Calculated properties

| Formula | Symmetry | Case | Theory | Remark | Result | measured |
|---|---|---|---|---|---|---|
| Ga4P3Sb | R3m, no. 160 | in the unit cell of In4P3Sb | DFT-PBEsol | - | average nearest-neighbor distance 2.544 angstrom; average of the 4 shortest interatomic distances from the Ga site 2.618 angstrom | - |
| ZrNiSi2 | Pmn21, no. 31 | -0.5% (001) biaxial strain | DFT-PBEsol | - | distance from zirconium to the furthest atom in its first coordination sphere 3.400 angstrom; perpendicular strain ε⊥ along the (001) normal 0.431 % | - |
| β-tridymite SiO2 | P63/mmc | +2.4% uniaxial strain along [11-20] | DFT (LDA) | - | atomic volume 17.0 Å³ per atom | unstrained SiO2 (P63/mmc): volume = 15.23 Å³/atom (diffraction) |
| Mg2ZnO3 | Pmmm, no. 47 | pressure: 6 GPa | GW (G0W0 from PBE) | - | theoretical Eg 4.66 eV | - |
| L12 AlFe3 | - | - | DFT-PBE | without LO-TO splitting | maximum zone-center phonon frequency (no LO-TO splitting) 352 cm^-1 | - |
| InGa5As2Sb4 | P3m1, no. 156 | - | PET-MAD-S 1.6 (machine-learned potential) | - | VRH shear modulus G 30.68 GPa; Young's modulus E in the Hill approximation 76.91 GPa; c11 97.07 GPa; c12 31.66 GPa; c13 25.56 GPa; c33 108.4 GPa | - |
| SnGe11 | P3m1, no. 156 | - | DFT-PBEsol | - | cell parameter a 4.050 angstrom; unit-cell edge length c 20.07 angstrom; density 5.344 g/cm^3; average nearest-neighbor distance 2.477 angstrom | - |
| ZrRu2N3 | I4/mmm | - | MACE-MPA-0 (machine-learned potential) | - | formation energy from the elements -0.23 eV atom⁻¹ | - |